compound; space group; case; method; remark; volume [Å³/atom]; measured
SiO2; Fddd; -; DFT-LDA; -; 13.4; SiO2 (P3121): volume 12.56 Å³/atom (diffraction)
Nb3VO8; #65; -; SevenNet-0 (machine-learned potential); not the ground state; 12.1; -
Sr2HfRuO6; #124; biaxially strained by +2.4% in the (001) plane; DFT (PBE); -; 13.7; -
TiNb4CN4; #12; +3% [100] uniaxial strain; r2SCAN meta-GGA; -; 10.7; -
ordered In0.5Ga0.5As0.5Sb0.5; #25; -; DFT (PBE); -; 29.8; -
CoNiTi2O6; #146; +3.6% [0001] uniaxial strain; DFT (PBEsol); not the ground state; 10.0; -
MnN2O6; #205; -2% [111] uniaxial strain; PET-OMat-S (machine-learned potential); -; 13.2; unstrained MnN2O6 (Pa-3): volume 11.85 Å³/atom (diffraction)
TeSO6; R-3; at 1.5 GPa; DFT-LDA; -; 9.1; -
tetragonal ZrO2; -; biaxially strained by -1.6% in the (001) plane; DFT (PBEsol); -; 10.8; unstrained ZrO2 (P42/nmc): volume 11.16 Å³/atom (diffraction)
ordered ZnGe0.25Si0.75N2; #81; -; MACE-MPA-0+D3(BJ) (machine-learned potential); -; 10.6; -
ordered Sn0.5Ge0.5; #119; -; MACE-MPA-0 (machine-learned potential); -; 23.7; -
WMoSe4; P-6m2; +3.6% biaxial strain in the (0001) plane; DFT-LDA; -; 20.5; -